## hexagonal tungsten zirconium telluride WZr3Te8 in P-6m2
optB86b-vdW results
density of states within about 0.4 eV of the Fermi level: 0.435 states/eV per atom

## orthorhombic Fe1 H1 O2 in Cmcm
LDA results
density of states within about 0.2 eV of the Fermi level: 0.660 states/eV per atom
spin polarisation near the Fermi level: -96.78 %
largest spin moment on one atom: 0.854 μB
experimental value: Fe1 H1 O2 (Pnma): ordered moment = 3.8 μB (powder, for Fe, quoted from Bocquet and Kennedy)

## indium(III) antimonide-I
r2SCAN results
bulk modulus: 44 GPa
experimental value: bulk modulus = 47 GPa (zincblende)

## rhombohedral intermetallic AuAg2PdIn in R3m
SevenNet-l3i5 (machine-learned potential) results
volume: 19 Å³ per atom

## beta-Ge3N4 in P63/m, +2.25% uniaxial strain along [1-100]
GLLB-SC results
computed smallest direct gap: 3.436 eV

## tetragonal cadmium zinc telluride Cd2ZnTe3 in I-4m2
PBEsol results
elastic constant C13: 37.50 GPa
elastic constant C33: 58.60 GPa
elastic constant C44: 23.01 GPa
Poisson's ratio (Hill average): 0.332
longitudinal speed of sound in a polycrystal: 3.382 km/s
transverse speed of sound in a polycrystal: 1.696 km/s

## rhombohedral ordered Ga1.5Al0.5O3 in R3, (0001) plane strained biaxially by +3%
PBE results
mean electron mass: 0.23 electron masses

## RbSr2AsI2 in P-6m2
GW (G0W0 from PBE) results
computed band gap: 1.6 eV